Calculated properties

Calculations on TaTi$_{2}$C$_{3}$ [Immm, no. 71] with PET-MAD-S 1.6 (machine-learned potential) yield an average volume per atom of 11 A^3/atom.
Calculations on scheelite calcium tungsten oxide with DFT (r2SCAN) yield an average volume per atom of 13 A^3/atom. As measured, it has a volume of 13.03 Å³/atom (diffraction).